Task: estimate the optB88-vdW result for IrRh₂ (space group #164) (-2.4% biaxial strain in the (0001) plane, other dimensions held).
Answer: density of states within about 0.2 eV of the Fermi energy 1.148 states/eV per atom

Q: What does PBEsol give for In (space group I4/mmm)?
A: The density of states within about 0.2 eV of the Fermi energy is 0.455 states/eV per atom, the mean carrier speed at the Fermi energy is 15.06 10⁵ m/s, the C11 is 41.82 GPa, the C12 is 42.78 GPa, the C13 is 46.54 GPa and the C33 is 43.35 GPa.
As measured, In (I4/mmm) has a C11 of 44.5 GPa (single crystal, 293 K), a C12 of 39.5 GPa (single crystal, 293 K), a C13 of 41.51 GPa (bct, single crystal, 300 K) and a C33 of 45.15 GPa (bct, single crystal, 300 K).

Task: estimate the PBEsol result for LaB₃C₃ (space group #160).
Answer: density of states within about 0.2 eV of the Fermi energy 0.219 states/eV per atom

Task: estimate the PBEsol result for Au₂CdSiSe₄ (space group #82) (remark: doubtful).
Answer: density of states within about 0.2 eV of the Fermi energy 0.018 states/eV per atom

Task: estimate the LDA result for elemental selenium (space group #51).
Answer: density of states within about 0.2 eV of the Fermi energy 0.499 states/eV per atom

Task: estimate the PBE+D2 result for RbScCuN₂ (space group #115).
Answer: density of states within about 0.2 eV of the Fermi energy 0.698 states/eV per atom

Task: estimate the PBEsol result for CeAlGe (space group I41md) (-1.5% uniaxial strain along [100]).
Answer: density of states within about 0.2 eV of the Fermi energy 2.139 states/eV per atom, spin polarization near EF 75.86 %, maximum spin magnetic moment on a single atom 0.685 μB, elastic strain energy 1.241 meV/atom and uniaxial tensile stress (negative in compression) -1.225 GPa

Task: estimate the PBEsol result for Nb₂BAs (space group #194).
Answer: density of states within about 0.2 eV of the Fermi energy 0.304 states/eV per atom

Q: What does LDA give for Sc₂ZrAs₂S₂ (space group #47)?
A: The density of states within about 0.2 eV of the Fermi energy is 0.390 states/eV per atom.

Q: What does LDA give for TaV₂N₃ (space group #187) (remark: doubtful)?
A: The density of states within about 0.2 eV of the Fermi energy is 0.135 states/eV per atom.

Q: What does LAK give for rock-salt titanium monocarbide (space group #225)?
A: The density of states within about 0.2 eV of the Fermi energy is 0.120 states/eV per atom, the VRH shear modulus G is 196.6 GPa, the VRH Young's modulus is 472.2 GPa, the C11 is 541.7 GPa, the C12 is 123.9 GPa and the C44 is 188.8 GPa.
As measured, it has a shear modulus of 186 GPa (single crystal, 298 K), a Young's modulus of 450 GPa (fibre), a C11 of 512 GPa (single crystal), a C12 of 113 GPa and a C44 of 175 GPa (NaCl structure).

Task: estimate the PBE result for rock-salt HfN (space group Fm-3m).
Answer: density of states within about 0.2 eV of the Fermi energy 0.310 states/eV per atom, mean carrier speed at the Fermi energy 10.70 10⁵ m/s, VRH shear modulus G 158.9 GPa, VRH Young's modulus 399.0 GPa, C12 111.1 GPa and C44 119.5 GPa
As measured, it has a shear modulus of 202 GPa (cubic), a Young's modulus of 530 GPa (fcc), a C12 of 119 GPa (295 K, neutron scattering) and a C44 of 150 GPa (295 K, neutron scattering).